Calculated properties

Pt₂In (space group P6₃/mmc), under 5 GPa by r²SCAN+SOC => cell volume per atom 16.5 Å³ per atom
TiNi₄Au (space group F-43m) by r²SCAN => cell volume per atom 12.2 Å³ per atom
ordered PtSi₀.₂₅Ge₀.₇₅ (space group Pmm2) by PET-MAD-S 1.6 (machine-learned potential) => cell volume per atom 20.1 Å³ per atom
HfTe (space group P-6m2) by HSE => cell volume per atom 23.2 Å³ per atom
Cd₂Zn₄S₃Se₃ (space group P3m1) by PET-MAD-S 1.6+D3(BJ) (machine-learned potential) => cell volume per atom 22.6 Å³ per atom
NaGaSi (space group P4/nmm) by MACE-MPA-0 (machine-learned potential) => cell volume per atom 20.9 Å³ per atom
B19 TiPd (space group Pmma), -1% uniaxial deformation along [001] by r²SCAN => cell volume per atom 15.4 Å³ per atom [observed: unstrained TiPd (Pm-3m): volume 16.08 Å³/atom (diffraction)]
ScPdGa (space group P-6m2) by SevenNet-l3i5 (machine-learned potential) => cell volume per atom 17.7 Å³ per atom
Cd5Sn3 (space group P4/mmm) by r²SCAN => cell volume per atom 24.1 Å³ per atom
Y₂TaCo₂ (space group Immm) by r²SCAN => cell volume per atom 19.2 Å³ per atom
KIrS2 (space group P-3m1) by HSE => cell volume per atom 20.2 Å³ per atom
Cd₄SnS₅ (space group R-3m) by PET-OMat-S (machine-learned potential) => cell volume per atom 21.7 Å³ per atom
LuBiO₄ (space group I4₁/a) by MACE-MPA-0 (machine-learned potential) => cell volume per atom 13.0 Å³ per atom
Ag5CoAl4 (space group P4/mmm) by BEEF-vdW => cell volume per atom 16.7 Å³ per atom
Zr₂TiCo₃Cu₆ (space group Fmmm) by GGA-PBEsol => cell volume per atom 12.7 Å³ per atom
Ni₂Pd₄Cu₃Sn₃ (space group P3m1), under 6 GPa by GGA-PBEsol => cell volume per atom 14.0 Å³ per atom
RhCo₃Ag₂ (space group Amm2) by PET-OMat-S (machine-learned potential) => cell volume per atom 13.8 Å³ per atom
Ga₂Al₄Sb₃As₃ (space group P3m1) by DFT-LDA => cell volume per atom 25.1 Å³ per atom
SrNiS₂O (space group Cmcm) by PET-OMat-S (machine-learned potential) (remark: doubtful: it relaxed to a cell whose proportions differ from the given one's by over 8%) => cell volume per atom 18.7 Å³ per atom
Zn4Cu3 (space group I4/mmm), +1.5% uniaxial strain along [110] by GGA-PBEsol => cell volume per atom 12.7 Å³ per atom
Sr₂TaO₄ (space group I4/mmm) by MS-B86bl => cell volume per atom 14.9 Å³ per atom
Sr₂Cu₂O₅ (space group Pbam), -1.2% uniaxial deformation along [100] by HSE => cell volume per atom 12.3 Å³ per atom
La₄CoAg₂ (space group C2/m), under 8 GPa by PET-OMat-S (machine-learned potential) => cell volume per atom 23.8 Å³ per atom
Y2Mn2Ga2B (space group C2/m), -1% biaxial strain in the (100) plane by HSE => cell volume per atom 16.4 Å³ per atom